Computed values

With optB88-vdW, we obtain for InS [R3m, No. 160] a calculated smallest direct gap of 0.476 eV. As measured, InS (β, orthorhombic) has a smallest direct gap of 2.58 eV.
With DFT-PBEsol, we obtain for GeSi₂N₄ [Pm, No. 6] (+1% biaxial strain in the (100) plane, other dimensions held) (remark: doubtful) an energy relative to the unstrained cell of 3.104 meV/atom.
With DFT-r2SCAN, we obtain for ordered Ge₀.₅Si₀.₅O₂ [P321, No. 150] (+1% biaxial strain in the (0001) plane) a volume of 17 Å³/atom.
With PET-OMat-S (machine-learned potential), we obtain for Ti₃VSi₈ [Cm, No. 8] a formation energy of -0.5 eV/atom.
Calculations on monoclinic LiYO₂ (+1.2% biaxial strain in the (001) plane) with DFT-PBE yield an electron effective mass of 0.47 m_e.
Calculations on an atomically thin sheet of HfPtS₂Se₂ (+3.2% biaxial strain in its plane) with PBE0@PBE yield a calculated band gap of 2.1 eV.
Calculations on LiZnNbO₄ [P4₁22, No. 91] (+1% biaxial strain in the (100) plane) with SevenNet-0 (machine-learned potential) yield a volume of 12 Å³/atom. Measurements on unstrained LiZnNbO4 (P4322) find a volume of 11.09 Å³/atom (diffraction).
Calculations on an atomically thin sheet of SnSc₂Te₄ with revPBE yield an electron affinity of 4.4 eV.
With MS2, we obtain for Ge2Si3C3Sn2 [P3m1] (+1.5% biaxial strain in the (0001) plane) a density of states within about 0.2 eV of the Fermi level of 0.161 states/eV per atom.
Calculations on In6N5As [Cm] with DFT-r2SCAN yield a volume of 17 Å³/atom.
With WC, we obtain for ordered NaTa₀.₅Nb₀.₅O₃ [Pmm2, No. 25] a calculated smallest direct gap of 1.986 eV.
With DFT-r2SCAN, we obtain for PdRhCo₄Pt₂ [P2/m, No. 10] (remark: doubtful: it includes the strain energy of another functional's geometry) a formation energy of 0.0 eV/atom.